Simulation summary

Formula	Symmetry	System	Method	Remark	Result	measured
B6N5P	P-62m, no. 189	at 3 gigapascals	HSE06@PBE	-	computed band gap 1.46 eV	-
BiFeO2S	P4mm	-	r²SCAN+rVV10	not the ground state; doubtful: it includes the strain energy of another functional's geometry	energy of formation -1.18 eV per atom	-
barium zirconium tin oxide (Ba4Zr3SnO12)	P4/mmm, no. 123	+2% (001) biaxial strain	rigid-ion Morse (force field)	-	volume 15.1 Å³ per atom	-
intermetallic TiW3	Ama2, no. 40	-	PBE+SOC	-	energy of formation 0.06 eV per atom	-
c-zirconium(IV) oxide	-	-	PBE0@PBE	-	computed band gap 6.17 eV	band gap = 5.8 eV (cubic fluorite, indirect)
potassium chromium selenide (KCrSe2)	R3m, no. 160	-	GGA-PBE	-	net moment 0.75 μB per atom	KCrSe2 (R-3m): saturation moment per atom = 0.6825 μB (in a saturating field, 2 K, vibrating-sample magnetometry)
YAu2Tl	Fm-3m	at 1 GPa	r²SCAN	-	volume 21.6 Å³ per atom	-
CaF2 (calcium difluoride)	P42/mnm, no. 136	at 2.5 gigapascals	GGA-PBEsol	-	volume 15.2 Å³ per atom	CaF2 (Fm-3m) at ambient pressure: volume = 13.58 Å³/atom (diffraction)
rock salt argentous fluoride	-	-	PBE+D3(BJ)	-	volume 15.3 Å³ per atom	volume = 14.89 Å³/atom (diffraction)
TiO (titanium(II) oxide)	P-6m2, no. 187	-	GGA-PBEsol	-	energy of formation -2.65 eV per atom	TiO (phase not stated): formation enthalpy = -542.7 kJ/mol (298.15 K)
niobium vanadium nitride (NbVN2)	Pmm2, no. 25	+0.8% (001) biaxial strain	SevenNet-l3i5 (machine-learned potential)	-	lowest optical phonon at the zone centre (negative if imaginary) -108.5 cm⁻¹	-
MgCdZn2Si2O8	C2, no. 5	-1.5% biaxial strain in (010), no Poisson relaxation	MACE-MPA-0 (machine-learned potential)	-	energy relative to the unstrained cell 4.638 meV/atom; mean in-plane stress, positive in tension -4.082 GPa	-
scandium indium aluminum nitride (ScIn2AlN4)	P4mm, no. 99	-	MS2	-	mean electron mass 0.14 electron masses	-
Si5C3Ge2	Imm2	+3% biaxial strain in the (001) plane, other dimensions held	GGA-PBEsol	-	density of states within about 0.2 eV of the Fermi level 0.146 states/eV per atom; energy relative to the unstrained cell 21.93 meV/atom; mean in-plane stress, positive in tension 8.405 GPa	-
Mn2SSe	P4mm	-	LDA	-	density of states within about 0.2 eV of the Fermi level 0.571 states/eV per atom; mean Fermi velocity 2.817 10⁵ m/s; spin polarisation near the Fermi level 3.95 %; largest spin moment on one atom 1.474 μB	-
α-SnO	P4/nmm	-	LDA	-	volume 16.9 Å³ per atom	volume = 17.48 Å³/atom (diffraction)
magnesium aluminum oxide (Mg3Al2O6)	R3m, no. 160	+1.6% biaxial strain in (0001), no Poisson relaxation	r²SCAN+D4	doubtful	hole mass (harmonic mean over directions) 2.487 m_e	-
wurtzite aluminium antimonide	-	+1.6% (0001) biaxial strain	HSE06@PBE	-	computed band gap 1.31 eV	unstrained AlSb (F-43m): band gap = 1.6 eV (300 K)
Y2TiAlO6	P4/mmm	-	HSEsol	-	net moment 0.09 μB per atom	-
W3Mo5N8	P-3m1	at 12 GPa	CHGNet 0.3.0 (machine-learned potential)	-	volume 10.0 Å³ per atom	-
InGaAlN3	Imm2	-	GGA-PBE	-	mean electron mass 0.16 electron masses	-
KLuS2 (potassium lutetium sulfide)	R-3m, no. 166	at 0.5 gigapascals	r²SCAN	-	mean electron mass 0.51 electron masses	-
ordered Al0.25In0.75	Pm-3m, no. 221	-	r²SCAN	doubtful	density of states within about 0.2 eV of the Fermi level 0.498 states/eV per atom; mean Fermi velocity 12.27 10⁵ m/s	-
emplectite CuBiS2	-	+3.6% biaxial strain in (001), no Poisson relaxation	RPBE	-	hole mass (harmonic mean over directions) 4.243 m_e; energy relative to the unstrained cell 16.79 meV/atom; mean in-plane stress, positive in tension 2.874 GPa	-
MgZnSeTe	Pmm2, no. 25	-	GGA-PBEsol	-	mean electron mass 0.14 electron masses	-
InGaNAs	Pmm2, no. 25	-	GGA-PBEsol	-	bulk modulus 91 GPa	-
strontium indium chromium fluoride (SrInCrF6)	P-31c, no. 163	-	r²SCAN	-	largest spin moment on one atom 2.870 μB	-
alpha-potassium tetrahydridoborate	F-43m, no. 216	+1% uniaxial deformation along [110]	HSE06@PBE	-	computed band gap 7.44 eV	-
cubic strontium zirconium trioxide	Pm-3m, no. 221	-	r²SCAN	-	volume 14.3 Å³ per atom	SrZrO3 (Pnma): volume = 13.79 Å³/atom (diffraction)
aluminum iron oxide (AlFeO3)	R3c, no. 161	-	HSE06	not the ground state	computed band gap 3.12 eV	-
anatase titanium(IV) oxide	-	-	GW (G0W0 from PBE)	-	computed band gap 3.65 eV	band gap = 3.2 eV (anatase, bulk value)
ZrVMoSi6	P2	+1.6% biaxial strain in the (001) plane, other dimensions held	PET-MAD-S 1.6 (machine-learned potential)	-	energy relative to the unstrained cell 8.937 meV/atom; mean in-plane stress, positive in tension 6.184 GPa	-